Computed values

## ZrTiGe2Si2 (P2), -0.5% biaxial strain in the (001) plane
r²SCAN results
cell parameter a: 5.022 Å
length of lattice vector b: 8.614 Å
c-axis length: 5.112 Å
density: 5.868 g/cm³
⟨d_NN⟩: 2.640 Å
minimum first-shell coordination distance d_min of Zr: 2.674 Å

## Hf1 N7 Ti6 (C2/m), -2.4% uniaxial strain along [001]
PBE results
atomic volume: 9.8 Å³/atom

## Bi1 O7 Sb1 Y2 (Imma), +5.4% shear strain between [001] and [010]
PBE results
calculated band gap: 2.64 eV

## Ti6C5 (C2/m), on the lattice of Hf6C5
PBEsol results
DOS near E_F (about ±0.4 eV): 0.498 states/eV per atom

## Mg6 S3 Se1 Te2 (P31m), +1% biaxial strain in the (0001) plane
PET-OMAD-S (machine-learned potential) results
atomic volume: 26.6 Å³/atom

## lithium niobite (LiNbO2) (P-3m1)
PBEsol results
DOS near E_F (about ±0.4 eV): 0.298 states/eV per atom
energy difference ΔE with respect to the P63/mmc ordered configuration: 506.0 meV atom⁻¹

## C5 Ge1 Si4 (R3m)
PW91 results
directionally averaged hole effective mass (harmonic mean): 0.598 m_0

## Ba2 O12 Ti3 Zr2 (R-3)
r²SCAN results
remark: doubtful: it includes the strain energy of another functional's geometry
formation energy from the elements: -3.44 eV atom⁻¹

## MnBi2Se2Te2, sheet
vdW-DF2 results
m_e*: 0.11 m_0

## alpha-Sr2VO4 (I4/mmm), -1.5% biaxial strain in the (110) plane
PBEsol results
atomic volume: 12.6 Å³/atom
measured: unstrained Sr2VO4 (I4/mmm): volume 13.22 Å³/atom (diffraction)

## Mo1 Se4 Zr1 (P-6m2), -2% biaxial strain in the (0001) plane
PBE results
calculated band gap: 0.00 eV

## Bi1 O3 Ru1 (R3c), -1.6% biaxial strain in the (0001) plane
LDA results
DOS near E_F (about ±0.2 eV): 0.628 states/eV per atom
total energy per atom referenced to zero strain: 7.846 meV atom⁻¹
average in-plane stress (σ_xx + σ_yy)/2 (tensile > 0): -6.692 GPa

## La1 Pt2 Rh2 Sm1 (Imm2)
PBEsol results
DOS near E_F (about ±0.2 eV): 2.082 states/eV per atom
electron spin polarization in an energy window around E_F: 75.09 %
largest on-site spin moment: 5.398 Bohr magnetons

## Li2 Nb2 O7 Pb1 (I4/mmm)
PBE results
m_e*: 0.45 m_0

## Li3 Nb1 S4 (P-43m), +2.25% biaxial strain in the (001) plane, other dimensions held
PBEsol results
remark: doubtful
directionally averaged hole effective mass (harmonic mean): 2.056 m_0

## Cl2 I1 P1 Sc2, 2D form
PBEsol results
electron affinity: 3.77 eV

## B1 Be2 F2 K1 O3 (R32), at 5 GPa
r²SCAN results
m_e*: 0.57 m_0

## Mn5 P3 Si1 (C2/c)
PBE results
cell parameter a: 12.44 Å
length of lattice vector b: 5.482 Å
c-axis length: 7.108 Å
conventional unit cell angle β: 108.6 deg

## O2 Pb1 Se1 Zr1 (P4mm), +2% biaxial strain in the (100) plane
GLLB-SC results
calculated minimum direct energy gap: 3.822 eV

## GaBP2 (I212121)
PBE results
directionally averaged hole effective mass (harmonic mean): 0.322 m_0
energy difference ΔE with respect to the P-4m2 ordered configuration: -45.89 meV atom⁻¹

## Co1 Ge4 Ni2 Pd1 (Pm)
SevenNet-0 (machine-learned potential) results
arithmetic mean of the Voigt and Reuss shear moduli: 27.97 GPa
Young's modulus (Voigt–Reuss–Hill average): 78.44 GPa
polycrystalline Poisson's ratio ν (Hill average): 0.402
polycrystalline longitudinal sound velocity: 4.528 km/s
polycrystalline shear wave velocity: 1.830 km/s
Θ_D (elastic): 254.5 K

## magnesium germanium arsenide (MgGeAs2) (P3m1)
PBEsol+D3 results
calculated band gap: 0.00 eV

## In3GaSe3S (P3m1), +1.6% biaxial strain in the (0001) plane
LDA results
remark: without LO-TO splitting
top zone-centre optical mode: 274 cm-1

## Co4 Fe5 Ni1 (P4/mmm), -1% biaxial strain in the (001) plane
PBEsol results
atomic volume: 10.9 Å³/atom